Simulation summary

A (100)-oriented surface of cobalt tungsten phosphide CoWP in Pnma (11.6-Å-thick slab) was studied in GGA-PBE, where its E_vac − EF equals 4.9 eV.
Within GGA-PBEsol, TiO2(B) in C2/m is found to have a lattice constant a of 12.18 Å, a lattice constant b of 3.734 Å, a length of lattice vector c of 6.537 Å, a mass density of 3.732 g/cm^3, a mean nearest-neighbour distance of 1.852 Å and a cell angle beta (conventional cell) of 107.0 deg. Experimentally, it has a = 12.179, b = 3.741, c = 6.525 Å (powder, diffraction, on the paper's own axes) and a density of 3.73 g/cm³ (TiO2(B), monoclinic).
A (101̄0)-oriented surface of hafnium zirconium nitride HfZr₂N₃ in P3̄m1 (8.3-Å-thick slab) was studied in GGA-PBEsol, where its E_vac − EF equals 3.8 eV.
Within MACE-MPA-0 (machine-learned potential), a neutral missing Ga atom in α-gallium nitride (36-atom simulation cell, N-rich chemical potentials) is found to have a defect formation enthalpy ΔHf of 4.9 eV.